Simulation summary

At the DFT (PBEsol) level, HgCdS2 in P63mc (on the lattice of HgZnS2) shows a calculated bandgap of 0.29 eV.
When TiO2 (TiO2 (B), C2/m) is measured, the band gap is 3.0 eV (n-type). At the r2SCAN meta-GGA level, TiO2(B) ([010] axis strained uniaxially by -3%) shows a calculated bandgap of 3.33 eV.
At the PBE0@PBE level, AlNbN2Br2 in Pm, #6 (-0.5% equibiaxial strain in (100)) shows a calculated bandgap of 2.96 eV.
In experiments on WSSe (P3m1), the optical gap is 1.84 eV (film, 1 layer, photoluminescence band centre). According to HSE06@PBE, WSSe in P-3m1, #164 (-2% equibiaxial strain in (0001)) has a calculated bandgap of 0.76 eV.
According to DFT (PBE), TiRuIrAl in P4mm, #99 has a calculated bandgap of 0.00 eV.
At the DFT-LDA level, a sheet of MnC2N2S2 (on the lattice of CoC2N2S2) shows a calculated bandgap of 0.00 eV.
According to r2SCAN meta-GGA, pyrite-type MgTe2 (+3% equibiaxial strain in (111)) has a calculated bandgap of 1.46 eV.
At the DFT (PBEsol) level, a sheet of Si3C5 shows a calculated bandgap of 0.51 eV.